Simulation summary

Calculations on B2 V3 [P4/mbm, tetragonal] (-1.6% biaxial strain in the (001) plane) with vdW-DF-cx yield a DOS near E_F (about ±0.2 eV) of 0.339 states/eV per atom. Calculations on rocksalt vanadium mononitride [Fm-3m, cubic] with SevenNet-0 (machine-learned potential) yield a volume per atom of 9 Å3/atom. In experiments on it, the volume is 8.79 Å³/atom (diffraction). With PBEsol, we obtain for MnBPb [P21/m] (spins up-up-down-down) a calculated VBM–CBM gap of 0.0 eV. With WC, we obtain for Cd1 Cu3 Ga1 Mg1 [P63mc, hexagonal] a volume per atom of 14 Å3/atom. With PET-OMat-S (machine-learned potential), we obtain for Ga1 In4 Sb5 [R-3m, rhombohedral] (at 2 GPa) (remark: doubtful: it relaxed to a cell whose proportions differ from the given one's by over 8%) a volume per atom of 27 Å3/atom. Calculations on carbon dioxide [P42/mnm, tetragonal] (at 2 GPa) with DD-r2SCANH yield a calculated lowest direct bandgap of 12.29 eV. Calculations on C2H18CdN2O12S2 [P-1] (at 1.5 GPa) with LDA yield an electron band mass of 1.06 m0. With r2SCAN, we obtain for Ba8 In1 N4 [R-3m, rhombohedral] (remark: doubtful) an enthalpy of formation of -0.6 eV per atom. With PBEsol, we obtain for Al6 Co1 Ga2 [P-62m, hexagonal] an enthalpy of formation of -0.2 eV per atom. Calculations on In2Ga3As5 [Cm] with PET-OMat-S (machine-learned potential) (remark: without LO-TO splitting) yield a highest phonon wavenumber at q = 0 (without LO–TO splitting) of 241 cm-1. Experimentally, In0.4Ga0.6As (alloy, F-43m) has a highest zone-centre phonon of 260 cm⁻¹ (far-infrared reflectivity). Calculations on Ge2 Ir1 Ni2 Pd1 [P-6m2, hexagonal] with HSE06 yield a DOS near E_F (about ±0.2 eV) of 0.427 states/eV per atom. With PBEsol, we obtain for Cu4 Ge1 Hg2 S4 Se4 Si1 [P1, triclinic] (at 8 GPa) a directionally averaged hole effective mass (harmonic mean) of 0.360 m0.